compound & symmetry & system & measured & functional & remark & result \\
\hline
MgB$_2$C$_2$ & #58 & - & - & PET-OMat-S (machine-learned potential) & - & heat of formation -0.18 eV atom⁻¹ \\
cubic Na$_3$SbSe$_4$ & - & - & volume = 26.38 Å³/atom (diffraction) & HSE & - & volume 26.4 A^3/atom \\
MgCl$_2$ & #136 & - & - & GGA-PBEsol & without LO-TO splitting & highest-frequency Γ mode without LO–TO splitting 316 cm^-1 \\
ordered In$_{0.25}$Ga$_{0.75}$P$_{0.25}$As$_{0.75}$ & #156 & - & - & r²SCAN+SOC & - & volume 23.5 A^3/atom \\
KLiO & #139 & - & - & r²SCAN & doubtful & hole effective mass (harmonic mean over directions) 4.057 mₑ \\
GaAl4Sb2N3 & C2 & - & - & r²SCAN & - & crystallographic density D$_x$ 4.711 g/cm3; mean nearest-neighbor separation 2.080 angstrom; a 10.95 angstrom; unit-cell parameter b 4.689 angstrom; unit-cell edge length c 8.319 angstrom; conventional unit cell angle β 130.1 deg \\
In$_4$Al$_3$P$_6$Sb & #8 & - & - & DD-RSH-CAM & - & theoretical smallest direct gap 1.793 eV \\
LaScIn2O6 & R-3 & - & - & GGA-PBEsol & without LO-TO splitting & highest-frequency Γ mode without LO–TO splitting 581 cm^-1 \\
Sc2Pt2Ni2ZnIn & P-4m2 & - & - & MACE-MPA-0 (machine-learned potential) & - & arithmetic mean of the Voigt and Reuss shear moduli 28.23 GPa; VRH Young's modulus 79.07 GPa; max. Γ phonon freq. (computed cell) 246.9 cm^-1; ν$_{VRH}$ 0.400; v$_L$ (polycrystal) 4.098 km/s; transverse elastic wave velocity in the polycrystal 1.671 km/s \\
YCd & #166 & - & - & SCAN & - & density of states N(E) averaged over approximately E$_F$ ± 0.4 eV 0.745 states/eV per atom \\
SrMg2PtZn & I4mm & - & - & HSE & - & density of states N(E) averaged over approximately E$_F$ ± 0.2 eV 0.401 states/eV per atom \\
MoRh$_6$Al & #123 & - & - & GGA-PBEsol & - & lowest Γ-point phonon frequency excluding acoustic modes (imaginary reported as negative) 117.7 cm^-1; ab-plane electron-phonon resistivity at 300 K 12.73 micro-ohm cm; c-axis electron-phonon resistivity at 300 K 14.26 micro-ohm cm; dimensionless electron–phonon coupling λ$_{el}$-ph 0.321; mean free path l$_e$ of conduction electrons at 300 K 7.483 nm \\
Au2Cd3 & R-3m & - & - & MS0 & - & heat of formation -0.07 eV atom⁻¹ \\
GaAl2N3 & P3m1 & -1% biaxial strain in the (0001) plane & - & PET-OMat-S (machine-learned potential) & - & total energy per atom referenced to zero strain 3.164 meV/atom; average in-plane normal stress (+ tensile, − compressive) -4.679 GPa \\
ordered Ge$_{0.25}$Si$_{0.75}$ & #122 & -3% uniaxial strain parallel to [100] & - & LDA & - & lowest Γ-point phonon frequency excluding acoustic modes (imaginary reported as negative) 112.1 cm^-1 \\
YPdGa$_2$Al$_4$ & #123 & - & - & SCAN+rVV10 & - & volume 17.8 A^3/atom \\